alumina in R3m, No. 160, +2.4% uniaxial strain along [0001], other dimensions held by DFT (PBEsol) (remark: without LO-TO splitting) → highest-frequency Γ mode without LO–TO splitting 856 cm^-1 [expt.: unstrained Al2O3 (corundum, R-3c): highest zone-centre phonon = 751 cm⁻¹ (ceramic, Raman backscattering)]
copper cobalt gallium oxide (CuCo<sub>2</sub>GaO<sub>4</sub>) in C2/m, No. 12, +0.8% biaxial strain in the (100) plane by DFT (PBE) → DOS within ~0.2 eV of E<sub>F</sub> 0.253 states/eV per atom